Calculated properties

Within DFT-PBE, BiSmCuO4 (I4mm) is found to have a volume per atom of 14.0 Å³/atom.

Within DFT (LDA), Mn2ZnAl (P4/mmm) is found to have a density of states N(E) averaged over approximately EF ± 0.2 eV of 0.745 states/eV per atom, an average band velocity magnitude at EF of 3.525 10⁵ m/s, a spin polarization around the Fermi energy of -36.16 % and a maximum site-projected spin moment of 2.344 μB.

Within DFT (LDA), ordered Sn0.5Si0.5O2 (F-43m) is found to have a B0 of 111 GPa.

Within DFT-PBE, Rh2O3(II)-type In2O3 (remark: doubtful) is found to have a harmonic mean of the directional hole effective masses of 2.208 mₑ.

Pd6AlBi (P4/mmm) (-1.5% uniaxial strain along [001], other dimensions held) was studied in PET-MAD-S 1.6 (machine-learned potential), where its ΔE vs. the undeformed cell equals 2.151 meV atom⁻¹ and its uniaxial stress (tension positive) equals -2.944 GPa.

ordered In0.5Ga0.5P0.25Sb0.75 (R3m) was studied in DFT-r2SCAN, where its density of states N(E) averaged over approximately EF ± 0.2 eV equals 0.070 states/eV per atom.

Within CHGNet 0.3.0+D3(BJ) (machine-learned potential), AlAs (-4.5% biaxial strain in the (001) plane) is found to have a ΔE vs. the undeformed cell of 2.315 meV atom⁻¹ and an avg. in-plane stress (+ = tension) of -0.864 GPa.

GeSi2O6 (C222) (-1.5% uniaxial strain along [001]) was studied in rigid-ion Morse (force field), where its ΔE vs. the undeformed cell equals 0.897 meV atom⁻¹ and its uniaxial stress (tension positive) equals -1.253 GPa.

Ba3WS6 (Fm-3m) was studied in DFT-PBEsol, where its volume per atom equals 28.0 Å³/atom.

rutile WO2 (P42/mnm) was studied in DFT-PBEsol, where its density of states N(E) averaged over approximately EF ± 0.2 eV equals 0.292 states/eV per atom.

ScNi2In (Fm-3m) was studied in DFT-PBE, where its theoretical electronic band gap equals 0.00 eV.

K2LiSbI6 (Fm-3m) was studied in DFT-r2SCAN, where its harmonic mean of the directional hole effective masses equals 0.842 mₑ.

Within DFT-r2SCAN, YAg2P2 (I4/mmm) is found to have a formation enthalpy of -0.50 eV per atom.

CsNaF2 (P4/mmm) was studied in DFT-PBE, where its theoretical min. direct gap equals 4.173 eV.

As measured, TiNi3 (P63/mmc) has a volume of 11.67 Å³/atom (diffraction). L12 TiNi3 (Pm-3m) was studied in DFT-r2SCAN, where its volume per atom equals 11.4 Å³/atom.

NbMo2 (P-3m1) (+2.4% biaxial strain in the (0001) plane) was studied in DFT-r2SCAN, where its lattice parameter a equals 4.611 Å, its lattice parameter c equals 2.720 Å, its ρ_calc equals 9.443 g/cm3, its average nearest-neighbor distance equals 2.720 Å, its minimum distance from Mo to its nearest neighbors equals 2.720 Å and its distance from Mo to its farthest first-shell neighbor equals 2.819 Å.